Calculated properties

| crystal | symmetry | case | expt. | theory | remark | result |
|---|---|---|---|---|---|---|
| strontium bismuth oxide Sr2Bi2O7 | No. 74 | uniaxial [001] strain of -0.8% | - | HSE06 hybrid DFT | - | computed direct gap Eg,dir 1.958 eV; total energy per atom referenced to zero strain 0.513 meV/atom; uniaxial normal stress (compression negative) -1.362 GPa |
| NaBiSSe | No. 160 | - | - | r2SCAN meta-GGA | - | computed direct gap Eg,dir 1.813 eV |
| BiSb3STe5 | No. 6 | - | - | HISS+SOC | doubtful: the gap is so narrow that the bands may be crossed or inverted | computed direct gap Eg,dir 0.113 eV |
| ordered Si0.5Sn0.5 | No. 24 | - | - | DFT (PBEsol) | - | computed direct gap Eg,dir 0.200 eV |
| wolframite-type ScNbO4 | P2/c | - | band gap = 4.8 eV (monoclinic wolframite-type, powder, UV-vis diffuse reflectance) | DD-RSH-CAM | - | computed direct gap Eg,dir 6.335 eV |
| Be6S5O | No. 157 | (0001) in-plane biaxial strain of -0.8% | - | HSE06 hybrid DFT | - | computed direct gap Eg,dir 4.642 eV |
| copper tin sulfide Cu2SnS3 | No. 44 | (001) in-plane biaxial strain of -2% | - | HISS | doubtful | computed direct gap Eg,dir 1.219 eV |
| hafnium chloride HfCl4 | No. 121 | - | - | LMBJ | - | computed direct gap Eg,dir 6.264 eV |
| cesium lutetium oxide CsLuO2 | No. 194 | lattice fixed to that of RbLuO2 | - | B3LYP | - | computed direct gap Eg,dir 4.943 eV |
| α-PbO2 | - | - | - | HSE06 hybrid DFT | - | computed direct gap Eg,dir 0.353 eV |
| TiMnCoSn | F-43m | +3% biaxial strain in the (001) plane, other dimensions held | - | HSE06 hybrid DFT | - | computed direct gap Eg,dir 1.248 eV; total energy per atom referenced to zero strain 33.81 meV/atom; mean in-plane stress (negative in compression) 12.46 GPa |
| SrMg2H6 | P4/mmm | at 8 GPa | - | DD-r2SCANH | - | computed direct gap Eg,dir 4.922 eV |
| In2Ga2S3Se | P3m1 | at 1.5 GPa | - | r2SCAN50 | - | computed direct gap Eg,dir 4.284 eV |
| Rb3WO3F3 | No. 146 | - | - | HSE06 hybrid DFT | - | computed direct gap Eg,dir 6.163 eV |
| ordered In0.5Al0.5Sb0.75As0.25 | No. 115 | - | - | B3LYP | - | computed direct gap Eg,dir 1.338 eV |
| CaZr2TeO8 | No. 65 | (001) in-plane biaxial strain of +1.5% | - | HSEsol | - | computed direct gap Eg,dir 4.332 eV; total energy per atom referenced to zero strain 5.897 meV/atom; mean in-plane stress (negative in compression) 4.953 GPa |